r2SCAN+rVV10 shifted to the HSE06 gap gives orthorhombic nitrous oxide (N2O) (space group Pnma, No. 62) a static refractive index n(0) of 1.62, an ε_inf of 2.63, a real part of the complex refractive index at 589 nm of 1.65, an optical anisotropy Δn in the long-wavelength limit of 0.751, an optical birefringence at 589 nm of 0.792 and a direct absorption edge (α = 1 μm⁻¹) of 7.69 eV. In experiments on N2O (Pa-3), the refractive index is 1.424 (film, at 670 nm, 70 K, two-angle laser interferometry).
r2SCAN+U shifted to the HSE06 gap predicts that monoclinic ordered CeBr0.5Cl2.5 (space group Pm, No. 6) has a static refractive index n(0) of 1.82, an ε_inf of 3.30, a real part of the complex refractive index at 589 nm of 1.84, an optical anisotropy Δn in the long-wavelength limit of 0.049, an optical birefringence at 589 nm of 0.052 and a V_d of 49.
r2SCAN shifted to the HSE06 gap gives Ba2SrPoO6 (space group R-3) a static refractive index n(0) of 1.95, an ε_inf of 3.80, a real part of the complex refractive index at 589 nm of 2.00, an optical anisotropy Δn in the long-wavelength limit of 0.020, an optical birefringence at 589 nm of 0.021 and a V_d of 26.
r2SCAN+rVV10 shifted to the HSE06 gap predicts that monoclinic C10H8Br2Cl2CuN2 (space group P21/c, No. 14) has a static refractive index n(0) of 1.78, an ε_inf of 3.18, a real part of the complex refractive index at 589 nm of 1.82, an optical anisotropy Δn in the long-wavelength limit of 0.171, an optical birefringence at 589 nm of 0.180 and a V_d of 27.
r2SCAN+rVV10 shifted to the HSE06 gap gives rhombohedral ThOI (space group R-3m, No. 166) a static refractive index n(0) of 2.82, an ε_inf of 7.98, a real part of the complex refractive index at 589 nm of 2.63, an optical anisotropy Δn in the long-wavelength limit of 0.438, an optical birefringence at 589 nm of 1.116 and a direct absorption edge (α = 1 μm⁻¹) of 1.27 eV.
r2SCAN shifted to the HSE06 gap predicts that trigonal AcGa(PO4)2 (space group P-3, No. 147) has a static refractive index n(0) of 1.73, an ε_inf of 2.98, a real part of the complex refractive index at 589 nm of 1.74, an optical anisotropy Δn in the long-wavelength limit of 0.010, an optical birefringence at 589 nm of 0.011 and a V_d of 75.
r2SCAN+U shifted to the HSE06 gap gives triclinic V2O3F3 (space group P1, No. 1) a static refractive index n(0) of 2.03, an ε_inf of 4.11, a real part of the complex refractive index at 589 nm of 2.15, an optical anisotropy Δn in the long-wavelength limit of 0.546, an optical birefringence at 589 nm of 0.737 and a V_d of 8.1.
r2SCAN shifted to the HSE06 gap gives tetragonal K3IO5 (space group P4/nmm, No. 129) a static refractive index n(0) of 1.67, an ε_inf of 2.77, a real part of the complex refractive index at 589 nm of 1.69, an optical anisotropy Δn in the long-wavelength limit of 0.087, an optical birefringence at 589 nm of 0.099 and a V_d of 36.
r2SCAN+U shifted to the HSE06 gap predicts that KLi3Ni4F12 (space group Im-3) has a static refractive index n(0) of 1.51, an ε_inf of 2.28, a real part of the complex refractive index at 589 nm of 1.52, a V_d of 71, a direct absorption edge (α = 1 μm⁻¹) of 6.53 eV and a computed excess of the optical onset over the energy gap of 0.19 eV.
r2SCAN shifted to the HSE06 gap predicts that NaLaGa4S8 (space group Fddd) has a static refractive index n(0) of 2.29, an ε_inf of 5.26, a real part of the complex refractive index at 589 nm of 2.39, an optical anisotropy Δn in the long-wavelength limit of 0.124, an optical birefringence at 589 nm of 0.142 and a V_d of 18.
r2SCAN+U shifted to the HSE06 gap gives tetragonal Cs4Mn3F10 (space group I4/mmm, No. 139) a static refractive index n(0) of 1.56, an ε_inf of 2.45, a real part of the complex refractive index at 589 nm of 1.58, an optical anisotropy Δn in the long-wavelength limit of 0.000, an optical birefringence at 589 nm of 0.000 and a V_d of 73.
r2SCAN+rVV10 shifted to the HSE06 gap predicts that Na2Po (space group Fm-3m) has a static refractive index n(0) of 2.20, an ε_inf of 4.84, a real part of the complex refractive index at 589 nm of 2.54, a direct absorption edge (α = 1 μm⁻¹) of 2.01 eV, a computed excess of the optical onset over the energy gap of 0.02 eV and a direct absorption edge (α = 10 μm⁻¹) of 3.04 eV.